First-principles data

DFT-r2SCAN gives La3Ag3Al2 (space group Cmcm) (remark: the magnetic order is undecided) a largest atomic moment of 0.08 μB, a magnetisation of 0.04 T and a size of the spin polarisation at Fermi level of 11 %.
r2SCAN+rVV10 gives NbSeF2 (space group P-1, #2) a largest atomic moment of 0.57 μB, a magnetisation of 0.00 T, a size of the spin polarisation at Fermi level of 0.00 % and a lead of parallel spins over the best other order of -10 meV per magnetic atom.
DFT-r2SCAN predicts that TiV4CrGa2 (space group P42/mcm) has a largest atomic moment of 2.67 μB, a magnetisation of 0.00 T, a size of the spin polarisation at Fermi level of 0.00 % and a lead of parallel spins over the best other order of -103 meV per magnetic atom.
DFT-r2SCAN predicts that Mg2Nb2MnIr3 (space group Pn-3m, #224) (remark: the magnetic order is undecided) has a largest atomic moment of 3.51 μB, a magnetisation of 0.04 T, a size of the spin polarisation at Fermi level of 41 % and a lead of parallel spins over the best other order of -67 meV per magnetic atom.
DFT-r2SCAN gives Cu3O4 (space group Fm-3m, #225) a largest atomic moment of 0.20 μB, a magnetisation of 0.13 T, a size of the spin polarisation at Fermi level of 65 % and a lead of parallel spins over the best other order of 5 meV per magnetic atom.
DFT-r2SCAN gives TiCrB4 (space group R-3m, #166) a largest atomic moment of 0.84 μB, a magnetisation of 0.00 T, a size of the spin polarisation at Fermi level of 0.00 % and a lead of parallel spins over the best other order of -24.4 meV per magnetic atom.
r2SCAN+U gives Cu2O(SO4) (space group C2/c) a largest atomic moment of 0.70 μB, a magnetisation of 0.00 T and a lead of parallel spins over the best other order of -11.6 meV per magnetic atom. In the lab, Cu2O(SO4) (monoclinic dolerophanite, C2/m) shows an ordered moment of 0.86 μB (for Cu, 1.5 K, neutron powder diffraction). In the lab, CuS0.5O2.5 (alloy, C2/m) shows a saturation moment per atom of 0.0575 μB (along b, 1.5 K, neutron diffraction).
r2SCAN+U gives Cu2SeO6 (space group P-1, #2) a largest atomic moment of 0.71 μB, a magnetisation of 0.11 T and a lead of parallel spins over the best other order of -25 meV per magnetic atom.